Calculated properties

formula & space group & system & method & remark & result & measured \\
\hline
Ga5PAsSb3 & Imm2 & at 1 GPa & GGA-PBEsol & - & atomic volume 25 Å3/atom & - \\
Fe6ZnSi & P4/mmm & - & HISS & - & computed energy band gap 0.0 eV & - \\
InB4N5 & Imm2, orthorhombic & - & r2SCAN meta-GGA & - & atomic volume 7 Å3/atom & - \\
V4C3 & Cmmm, orthorhombic & - & SCAN+rVV10 & - & computed energy band gap 0.0 eV & - \\
In6PSb5 & C222, orthorhombic & - & HSE06 hybrid DFT & - & computed smallest valence-to-conduction band gap at the same k-point 0.310 eV & - \\
Ca2Pt2Sn & Immm, orthorhombic & - & BEEF-vdW & - & atomic volume 24 Å3/atom & - \\
Rb2InBi & Cmcm, orthorhombic & in the unit cell of Rb2AuBi & SG4 & - & density of states N(E) averaged over approximately EF ± 0.2 eV 0.952 states/eV per atom & - \\
BaSrPdAl & R3m & - & PET-OMat-S (machine-learned potential) & without LO-TO splitting & highest-frequency Γ mode without LO–TO splitting 250 cm^-1 & - \\
CaLa2ZrO6 & R-3, rhombohedral & - & r2SCAN meta-GGA & - & computed energy band gap 4.8 eV & - \\
LaAu2Sn2 & P21/m & - & r2SCAN meta-GGA & - & atomic volume 25 Å3/atom & - \\
LaMgPd2Zn & I-4m2 & - & PET-MAD-S 1.6 (machine-learned potential) & - & atomic volume 20 Å3/atom & - \\
GaAl2P3 & C2221, orthorhombic & - & r2SCAN meta-GGA & without LO-TO splitting & highest-frequency Γ mode without LO–TO splitting 456 cm^-1 & - \\
InGaN2 & P3m1, trigonal & [0001] axis strained uniaxially by -1% & r2SCANh & - & computed smallest valence-to-conduction band gap at the same k-point 1.417 eV; strain energy 1.115 meV/atom; uniaxial tensile stress (negative in compression) -2.783 GPa & In0.5Ga0.5N (alloy, wurtzite, P63mc): band gap = 1.75 eV (film, 295 K, optical absorption) \\
MgZnIn4O8 & F-43m, cubic & - & GGA-PBEsol & - & B0 145 GPa & - \\
KRbTl2O2 & Cm, monoclinic & - & HSE06 hybrid DFT & without LO-TO splitting & highest-frequency Γ mode without LO–TO splitting 366 cm^-1 & - \\
YCu4Zn2 & I4/mmm, tetragonal & - & GAM & - & density of states N(E) averaged over approximately EF ± 0.4 eV 0.449 states/eV per atom & - \\
SiTe2 & Ibam, orthorhombic & - & HSE06+D3 & - & highest zone-center phonon frequency of the computed cell 429.1 cm^-1 & - \\
YScF6 & Fm-3m, cubic & - & PET-MAD-S 1.6+D3(BJ) (machine-learned potential) & - & B0 87 GPa & - \\
Ca4MgTe5 & R-3m, rhombohedral & - & PET-OMAD-S (machine-learned potential) & - & B0 40 GPa & - \\
TiIrCuAl6 & P4mm, tetragonal & - & WC & - & density of states N(E) averaged over approximately EF ± 0.2 eV 0.405 states/eV per atom & - \\
GaAlSeS & P3m1, trigonal & - & r2SCAN+rVV10 & - & computed energy band gap 1.6 eV & - \\
CsVBr6 & C2/m & - & HSE06 hybrid DFT & - & computed smallest valence-to-conduction band gap at the same k-point 1.381 eV & - \\
YScInN3 & P3m1, trigonal & -3% (0001) biaxial strain, out-of-plane dimension fixed & r2SCAN meta-GGA & - & strain energy 37.60 meV/atom; ⟨σ∥⟩ (tension positive) -16.21 GPa & - \\
Ti2W & I4/mmm & - & GGA-PBEsol & without LO-TO splitting & highest-frequency Γ mode without LO–TO splitting 280 cm^-1 & - \\